First-principles data

According to PET-MAD-S 1.6 (machine-learned potential), AuCu3-type ThSn3 (space group Pm-3m) (-3% biaxial strain in the (001) plane, other dimensions held) (remark: without LO-TO splitting) has an ω_max(Γ) of 161 1/cm.
At the PET-OMat-S (machine-learned potential) level, t-HfO₂ ((001) biaxial strain, ε = -1%) (remark: without LO-TO splitting) shows an ω_max(Γ) of 680 1/cm. When unstrained HfO2 (monoclinic, P21/c) is measured, the highest zone-centre phonon is 774 cm⁻¹ (highest Raman-active mode, Raman spectroscopy).
According to PET-OMat-S (machine-learned potential), Ta4VC5 (space group R-3m) (remark: without LO-TO splitting) has an ω_max(Γ) of 646 1/cm.
According to EAM (force field), Fe₃Co₂Ni (space group P4/mmm) (remark: without LO-TO splitting) has an ω_max(Γ) of 282 1/cm.
At the PBEsol level, HfZrO4 (space group R-3m) (at 6 GPa) (remark: without LO-TO splitting) shows an ω_max(Γ) of 607 1/cm.
At the PW91 level, a sheet of PbSe (+2% biaxial strain in its plane) (remark: without LO-TO splitting) shows an ω_max(Γ) of 176 1/cm.
At the PET-MAD-S 1.6 (machine-learned potential) level, Cd₂ZnTe₃ (space group Imm2) (remark: without LO-TO splitting) shows an ω_max(Γ) of 173 1/cm.
At the PBE level, YPb₂TaO₆ (space group P4/mmm) (remark: without LO-TO splitting) shows an ω_max(Γ) of 773 1/cm.
According to MACE-MPA-0 (machine-learned potential), Ru₃PtTiSi₅ (space group P4mm) (remark: without LO-TO splitting) has an ω_max(Γ) of 390 1/cm.
According to PBEsol, CaF2-type PtAl₂ (remark: without LO-TO splitting) has an ω_max(Γ) of 299 1/cm.
At the r²SCAN level, cubic Rb₂SiF₆ (-0.5% uniaxial strain parallel to [001]) (remark: without LO-TO splitting) shows an ω_max(Γ) of 728 1/cm. Experimentally, unstrained Rb2SiF6 (Fm-3m) has a highest zone-centre phonon of 732 cm⁻¹ (powder, infrared absorption in Nujol mull).
At the MACE-MPA-0+D3(BJ) (machine-learned potential) level, SrTi₂SnO₆ (space group P4/mmm) (remark: without LO-TO splitting) shows an ω_max(Γ) of 760 1/cm.
According to r²SCAN, Li₂ThN₂ (space group P-3) (pressurized to 9 GPa) (remark: without LO-TO splitting) has an ω_max(Γ) of 621 1/cm.
According to SevenNet-l3i5+D3(BJ) (machine-learned potential), ZnSiO₃ (space group Cm) (remark: without LO-TO splitting) has an ω_max(Γ) of 1003 1/cm.
According to PET-MAD-S 1.6 (machine-learned potential), R8 Si ((0001) biaxial strain, ε = +2%) (remark: without LO-TO splitting) has an ω_max(Γ) of 454 1/cm. Experimentally, unstrained Si (Fd-3m) has a highest zone-centre phonon of 523 cm⁻¹ (298 K, Raman scattering).
At the r²SCAN level, Tl2SnCl6 (space group Fm-3m) (remark: without LO-TO splitting) shows an ω_max(Γ) of 313 1/cm.
At the BLYP level, LiAg₂Al (space group P4/mmm) (remark: without LO-TO splitting) shows an ω_max(Γ) of 338 1/cm.
At the PET-OMat-S (machine-learned potential) level, Ge₃C (space group P6₃mc) (remark: without LO-TO splitting) shows an ω_max(Γ) of 594 1/cm.
According to PET-OMat-S (machine-learned potential), W₂MoO₉ (space group P4/mmm) (remark: without LO-TO splitting) has an ω_max(Γ) of 945 1/cm.
At the SevenNet-l3i5 (machine-learned potential) level, CoVAsO₆ (space group Cc) (remark: without LO-TO splitting) shows an ω_max(Γ) of 917 1/cm.
According to PBEsol, a 2D sheet of MoSe₂ (-2% equibiaxial in-plane strain) (remark: without LO-TO splitting) has an ω_max(Γ) of 361 1/cm.
At the PBE level, tetragonal PbTiO3 (space group P4mm) (on the lattice of BaTiO3) (remark: without LO-TO splitting) shows an ω_max(Γ) of 672 1/cm. When unstrained PbTiO3 (tetragonal perovskite, P4mm) is measured, the highest zone-centre phonon is 626.8 cm⁻¹ (ceramic, 300 K, unpolarised Raman).
According to PBEsol+D3(BJ), a sheet of BSb (remark: without LO-TO splitting) has an ω_max(Γ) of 718 1/cm.
According to LDA, ZnO (space group F-43m) ((111) biaxial strain, ε = +1.5%) (remark: without LO-TO splitting) has an ω_max(Γ) of 389 1/cm. Experiment gives unstrained ZnO (P63mc) a highest zone-centre phonon of 551.7 cm⁻¹ (single crystal, 10 K, inelastic neutron scattering).